Computed values

| compound | space group | system | experiment | theory | remark | calculated band gap E_g [eV] |
|---|---|---|---|---|---|---|
| MgTe | F-43m | +2.4% biaxial strain in the (001) plane, other dimensions held | unstrained MgTe (F-43m): band gap = 3.6 eV | GLLB-SC | - | 4.19 |
| Ga4P2AsSb | P3m1, #156 | under uniaxial strain of -2% in the [1-100] direction | - | DFT-r2SCAN | - | 0.00 |
| MgHg4Te5 | I-4m2, #119 | - | - | DFT-HSE06 | - | 0.45 |
| SrCo2Ge2 | I4/mmm, #139 | - | - | HSEsol | - | 0.00 |
| MgAu2SiTe4 | I-42m, #121 | - | - | DFT-HSE06 | - | 0.70 |
| In2CuO4 | P4/ncc | - | - | HISS | not the ground state | 2.66 |
| SrPtZn | P4/nmm | - | - | DFT-HSE06 | - | 0.00 |
| CaMnC2O6 | R-3, #148 | - | - | DFT-HSE06 | - | 5.48 |
| Mn3Ga2Al | Cmmm | +3% shear strain between [010] and [001] | - | DFT-HSE06 | - | 0.00 |
| GeSiC | P3m1, #156 | under uniaxial strain of -2% in the [0001] direction | - | DFT-HSE06 | - | 0.00 |
| 3R-molybdenum disulphide | R3m, #160 | under uniaxial strain of -1% in the [1-100] direction | - | DFT (LDA) | - | 0.70 |
| HfTiSnO6 | P312, #149 | - | - | DFT-HSE06 | - | 3.65 |
| Hf3Sn2S5Se5 | P3m1, #156 | - | - | SOGGA | - | 0.25 |
| MgCd5Te6 | C222, #21 | under +4.5% shear between [010] and [001] | - | DD-r2SCANH | - | 2.03 |
| TaIrZn | Imm2 | - | - | r2SCAN+rVV10 | - | 0.00 |
| B-type scandia | C2/m, #12 | - | Sc2O3 (Ia-3): band gap = 5.9 eV (single crystal) | GW (G0W0 from PBEsol) | - | 5.49 |